DFT results

With BEEF-vdW, we obtain for tarapacaite (CrK2O4) a ΔEf of -2.10 eV per atom. In the lab, it shows a formation enthalpy of -1382.8 kJ/mol, or -2.0474 eV/atom (298 K). Calculations on xenotime TbPO4 with LAK, under hydrostatic pressure yield a bulk elastic modulus of 149 GPa. Calculations on skutterudite RhAs3 with B3LYP yield an a-axis length of 8.611 Å. In experiments on it, a = 8.451 Å (diffraction). Calculations on B1 RbI with r2SCAN0 yield an ion-clamped dielectric constant of 2.57. When it is measured, the electronic permittivity is 2.63 (NaCl type). Calculations on BN (space group F-43m) with AM05 yield an a-axis length of 3.605 Å. As measured, it has a = 3.616 Å (zincblende, X-ray powder diffraction). With PBE0, we obtain for Al5Er3O12 garnet a volume of 10.6 Å³/atom. Measurements on it find a volume of 10.72 Å³/atom (102 K, diffraction). With rVV10, we obtain for Os2Si3 (space group Pbcn) a ΔEf of -0.31 eV per atom. When it is measured, the formation enthalpy is -49.5 kcal/mol (298 K). Calculations on Pd3P2S8 (space group P-3m1) with DFT-PBEsol yield a ΔEf of -0.35 eV per atom. With B3LYP, we obtain for rutile GeO2 (space group P42/mnm) an a-axis length of 4.452 Å and a c-axis lattice parameter of 2.883 Å. Experimentally, it has a = 4.396 Å (298 K, X-ray powder diffraction). With DFT-PBE, we obtain for Heusler GaVMn2 an a-axis length of 5.817 Å. Experiment gives GaVMn2 (Fm-3m) a = 5.895 Å (polycrystal, 295 K, neutron diffraction). Calculations on Mg7Si4O16H2 (space group C2) with DFT-r2SCAN yield an a-axis length of 10.192 Å, a cell length b of 11.598 Å, a c-axis lattice parameter of 5.668 Å and a β of 126.40 deg. Calculations on C14 Laves phase Fe2Ta with DFT-PBEsol yield a net spin moment of 0.14 μB/atom.